| Compound | Space group | Case | Functional | Result | expt. |
|---|---|---|---|---|---|
| Cr<sub>3</sub>O<sub>4</sub> | Fd-3m, cubic | under an applied pressure of 8 GPa | DFT (PBEsol) | lattice parameter a 8.200 angstrom; density ρ 5.300 g cm⁻³; average distance from each atom to its closest neighbor 1.945 angstrom | - |
| ZrGeO<sub>4</sub> | I4<sub>1</sub>/a, tetragonal | - | DFT (PBEsol) | lattice parameter a 4.869 angstrom; c 10.54 angstrom; density ρ 6.061 g cm⁻³; average distance from each atom to its closest neighbor 1.840 angstrom | a = 4.87, c = 10.57 Å (scheelite type) |
| Pt<sub>2</sub>Mn<sub>5</sub>Re | P4/mmm, tetragonal | +3% isotropic strain within the (001) plane | DFT (PBE) | lattice parameter a 3.888 angstrom; c 7.249 angstrom; density ρ 12.89 g cm⁻³; average distance from each atom to its closest neighbor 2.648 angstrom; shortest center-to-vertex distance in the Pt coordination polyhedron 2.638 angstrom; longest center-to-vertex distance in the Pt coordination polyhedron 2.750 angstrom | - |
| LiNbO3-type SnMnO<sub>3</sub> | - | -3% isotropic strain within the (0001) plane | DFT (PBEsol) | lattice parameter a 5.207 angstrom; c 14.59 angstrom; density ρ 6.446 g cm⁻³; average distance from each atom to its closest neighbor 2.036 angstrom; shortest center-to-vertex distance in the Sn coordination polyhedron 2.043 angstrom; longest center-to-vertex distance in the Sn coordination polyhedron 2.125 angstrom | - |
| AlGa<sub>5</sub>P<sub>6</sub> | Cm, monoclinic | +2% isotropic strain within the (001) plane | DFT (PBEsol) | lattice parameter a 6.798 angstrom; b lattice parameter 11.78 angstrom; c 6.626 angstrom; density ρ 3.741 g cm⁻³; average distance from each atom to its closest neighbor 2.360 angstrom; shortest center-to-vertex distance in the Ga coordination polyhedron 2.358 angstrom | - |
| Bi<sub>2</sub>In<sub>2</sub>Ni<sub>3</sub> | C2/m, monoclinic | - | DFT (r2SCAN) | lattice parameter a 12.45 angstrom; b lattice parameter 4.189 angstrom; c 5.412 angstrom; density ρ 10.17 g cm⁻³; average distance from each atom to its closest neighbor 2.678 angstrom; angle β between the conventional lattice vectors a and c 107.7 ° | - |
| MnNa<sub>2</sub>Cl<sub>4</sub> | Pbam, orthorhombic | +3% axial strain in the [001] direction | DFT (PBE) | lattice parameter a 6.953 angstrom; b lattice parameter 11.85 angstrom; c 3.988 angstrom; density ρ 2.453 g cm⁻³; average distance from each atom to its closest neighbor 2.626 angstrom; shortest center-to-vertex distance in the Mn coordination polyhedron 2.473 angstrom | MnNa2Cl4 (Pbam): a = 6.93, b = 11.86, c = 3.86 Å (diffraction, on the paper's own axes); unstrained MnNa2Cl4 (Sr2PbO4 type, Pbam): density 2.54 g/cm³ (single crystal, X-ray density) |
| GaB5N4P2 | Amm2 | at 1.5 GPa | PBE+D3(BJ) | lattice parameter a 6.317 angstrom; b lattice parameter 2.813 angstrom; c 15.09 angstrom; density ρ 2.994 g cm⁻³; average distance from each atom to its closest neighbor 1.569 angstrom; shortest center-to-vertex distance in the P coordination polyhedron 1.722 angstrom | - |
| ordered Ga<sub>0.5</sub>Al<sub>0.5</sub>P | P-4m2, tetragonal | - | DFT (PBEsol) | lattice parameter a 3.859 angstrom; c 5.453 angstrom; density ρ 3.244 g cm⁻³; average distance from each atom to its closest neighbor 2.362 angstrom | - |
| Co<sub>4</sub>B<sub>3</sub> | C2/c, monoclinic | -1.5% isotropic strain within the (100) plane | DFT (PBE) | lattice parameter a 6.375 angstrom; b lattice parameter 4.831 angstrom; c 7.541 angstrom; density ρ 7.812 g cm⁻³; average distance from each atom to its closest neighbor 1.952 angstrom; shortest center-to-vertex distance in the B coordination polyhedron 1.873 angstrom | - |
| GaIn<sub>2</sub>PAs<sub>2</sub> | Imm2, orthorhombic | - | DFT (PBEsol) | lattice parameter a 4.132 angstrom; b lattice parameter 12.48 angstrom; c 5.887 angstrom; density ρ 5.254 g cm⁻³; average distance from each atom to its closest neighbor 2.474 angstrom | - |
| ordered Hf<sub>0.25</sub>Ti<sub>0.75</sub>O<sub>2</sub> | Immm, orthorhombic | +2% axial strain in the [010] direction | DFT (PBE) | lattice parameter a 6.645 angstrom; b lattice parameter 6.809 angstrom; c 12.08 angstrom; density ρ 5.468 g cm⁻³; average distance from each atom to its closest neighbor 1.969 angstrom; shortest center-to-vertex distance in the Hf coordination polyhedron 2.069 angstrom | - |
| Al<sub>8</sub>Ga<sub>8</sub>Ni<sub>7</sub>Hf<sub>6</sub> | Fm-3m, cubic | - | DFT (PBE) | lattice parameter a 12.05 angstrom | - |
| Mn<sub>4</sub>LaMg<sub>3</sub>O<sub>12</sub> | Im-3, cubic | - | PBE+U | lattice parameter a 7.456 angstrom | - |
| ScGa2AlO6 | Cm | at 5 GPa | DFT (PBE) | lattice parameter a 11.18 angstrom; b lattice parameter 3.022 angstrom; c 6.397 angstrom; density ρ 4.910 g cm⁻³; average distance from each atom to its closest neighbor 1.902 angstrom; shortest center-to-vertex distance in the Ga coordination polyhedron 1.836 angstrom | - |
| Mo<sub>3</sub>Si<sub>5</sub>C<sub>8</sub> | P3m1, trigonal | - | DFT (r2SCAN) | lattice parameter a 3.102 angstrom; c 21.73 angstrom; density ρ 4.808 g cm⁻³; average distance from each atom to its closest neighbor 1.918 angstrom; shortest center-to-vertex distance in the C coordination polyhedron 1.873 angstrom; longest center-to-vertex distance in the C coordination polyhedron 2.131 angstrom | - |
| ordered Zr<sub>0.2</sub>Ti<sub>0.8</sub>N | C2/m, monoclinic | -1% axial strain in the [010] direction | DFT (PBEsol) | lattice parameter a 10.08 angstrom; b lattice parameter 2.995 angstrom; c 7.449 angstrom; density ρ 5.987 g cm⁻³; average distance from each atom to its closest neighbor 2.083 angstrom; shortest center-to-vertex distance in the Ti coordination polyhedron 2.060 angstrom | - |
| GeSb<sub>2</sub>Te<sub>4</sub> | I-4m2, tetragonal | - | DFT (PBEsol) | lattice parameter a 6.002 angstrom; c 11.85 angstrom; density ρ 6.431 g cm⁻³; average distance from each atom to its closest neighbor 2.961 angstrom | GeSb2Te4 (stable, layered, R-3m): density 6.467 g/cm³ (calculated from lattice parameters) |
| vacancy-ordered double perovskite WCs<sub>2</sub>Cl<sub>6</sub> | - | - | DFT (PBE) | lattice parameter a 10.55 angstrom; density ρ 3.751 g cm⁻³; average distance from each atom to its closest neighbor 2.690 angstrom | a = 10.245 Å (293 K, diffraction) |
| theta-Al2Cu | I4/mcm | - | DFT (PBEsol) | lattice parameter a 5.996 angstrom; c 4.833 angstrom; density ρ 4.492 g cm⁻³; average distance from each atom to its closest neighbor 2.511 angstrom; shortest center-to-vertex distance in the Cu coordination polyhedron 2.416 angstrom; longest center-to-vertex distance in the Cu coordination polyhedron 2.558 angstrom | a = 6.066, c = 4.874 Å (θ (tetragonal)), density 4.34 g/cm³ (θ, tetragonal) |
| β-GaSe | - | -0.8% isotropic strain within the (0001) plane | PBE+D3(BJ) | lattice parameter a 3.737 angstrom; c 15.97 angstrom; density ρ 5.115 g cm⁻³; average distance from each atom to its closest neighbor 2.453 angstrom; shortest center-to-vertex distance in the Ga coordination polyhedron 2.441 angstrom; longest center-to-vertex distance in the Ga coordination polyhedron 2.466 angstrom | unstrained GaSe (P63/mmc): a = 3.749, c = 15.907 Å; unstrained GaSe (hexagonal, P63/mmc): density 5.03 g/cm³ |
| ordered Sn<sub>0.75</sub>Si<sub>0.25</sub>O<sub>2</sub> | Cmmm, orthorhombic | +3% isotropic strain within the (100) plane | DFT (PBE) | lattice parameter a 6.516 angstrom; b lattice parameter 6.812 angstrom; c 6.400 angstrom; density ρ 5.988 g cm⁻³; average distance from each atom to its closest neighbor 1.946 angstrom; shortest center-to-vertex distance in the O coordination polyhedron 1.854 angstrom | - |
| Pt2NiCu9 | P4/mmm | -1% biaxial strain in the (110) plane | DFT-LDA | lattice parameter a 3.612 angstrom; c 10.57 angstrom; density ρ 12.29 g cm⁻³; average distance from each atom to its closest neighbor 2.486 angstrom; shortest center-to-vertex distance in the Ni coordination polyhedron 2.446 angstrom; longest center-to-vertex distance in the Ni coordination polyhedron 2.581 angstrom | - |
| FeNaGe<sub>3</sub>O<sub>8</sub> | P-1, triclinic | - | PBE+U | lattice parameter a 7.623 angstrom; b lattice parameter 7.815 angstrom; c 8.279 angstrom | - |
| lautite (CuAsS) | Pnma | -1% biaxial strain in the (001) plane | DFT (r2SCAN) | lattice parameter a 11.23 angstrom; b lattice parameter 3.732 angstrom; c 5.472 angstrom; density ρ 4.941 g cm⁻³; average distance from each atom to its closest neighbor 2.264 angstrom; shortest center-to-vertex distance in the Cu coordination polyhedron 2.269 angstrom | CuAsS (Pnma): a = 11.356, b = 3.754, c = 5.453 Å (diffraction, on the paper's own axes); unstrained CuAsS (lautite, Pna21): density 4.9 g/cm³ (measured) |
| 4H-SiC | - | +0.8% axial strain in the [1-100] direction | DFT (PBEsol) | lattice parameter a 3.095 angstrom; c 10.07 angstrom; density ρ 3.203 g cm⁻³; average distance from each atom to its closest neighbor 1.887 angstrom; shortest center-to-vertex distance in the Si coordination polyhedron 1.886 angstrom; longest center-to-vertex distance in the Si coordination polyhedron 1.895 angstrom | unstrained SiC (4H, P63mc): a = 3.081, c = 10.085 Å, density 3.2 g/cm³ |
| B<sub>2</sub>O<sub>3</sub> | R-3c, rhombohedral | +3% isotropic strain within the (0001) plane | r²SCAN+rVV10 | lattice parameter a 4.490 angstrom; density ρ 2.255 g cm⁻³; average distance from each atom to its closest neighbor 1.378 angstrom; shortest center-to-vertex distance in the B coordination polyhedron 1.378 angstrom; longest center-to-vertex distance in the B coordination polyhedron 1.378 angstrom; strain component in the direction normal to (0001) 0.689 % | unstrained B2O3 (amorphous): density 1.84 g/cm³ (293 K) |
| ZrTaSi<sub>2</sub> | R-3m, rhombohedral | -1% isotropic strain within the (0001) plane | DFT (PBEsol) | lattice parameter a 3.654 angstrom; c 18.31 angstrom; density ρ 7.727 g cm⁻³; average distance from each atom to its closest neighbor 2.581 angstrom; shortest center-to-vertex distance in the Zr coordination polyhedron 2.650 angstrom; longest center-to-vertex distance in the Zr coordination polyhedron 2.650 angstrom | - |
| WCrAgS<sub>4</sub> | P2/m, monoclinic | - | DFT (PBE) | lattice parameter a 5.696 angstrom; b lattice parameter 3.326 angstrom; c 7.648 angstrom; density ρ 5.463 g cm⁻³; average distance from each atom to its closest neighbor 2.380 angstrom; angle β between the conventional lattice vectors a and c 98.16 ° | - |
| Sn2F3I | Cmcm | +0.5% uniaxial strain along [100] | DFT (PBEsol) | lattice parameter a 4.289 angstrom; b lattice parameter 13.51 angstrom; c 9.027 angstrom; density ρ 5.353 g cm⁻³; average distance from each atom to its closest neighbor 2.392 angstrom; shortest center-to-vertex distance in the I coordination polyhedron 3.492 angstrom | Sn2F3I (Cmcm): a = 4.371, b = 13.502, c = 9.34 Å (diffraction, on the paper's own axes) |
| MoTaN<sub>2</sub> | P-6m2, hexagonal | under an applied pressure of 6 GPa | DFT (r2SCAN) | lattice parameter a 2.894 angstrom; c 5.695 angstrom; density ρ 12.26 g cm⁻³; average distance from each atom to its closest neighbor 2.195 angstrom; average of the 6 shortest interatomic distances from the Mo site 2.195 angstrom | - |
| cubic perovskite TiSrO<sub>3</sub> | - | - | DFT (PBE) | lattice parameter a 3.941 angstrom; density ρ 4.977 g cm⁻³; average distance from each atom to its closest neighbor 2.134 angstrom; shortest center-to-vertex distance in the Ti coordination polyhedron 1.971 angstrom; longest center-to-vertex distance in the Ti coordination polyhedron 1.971 angstrom | a = 3.91 Å (single crystal, substrate, X-ray diffraction), density 5110 kg/m³ (298 K) |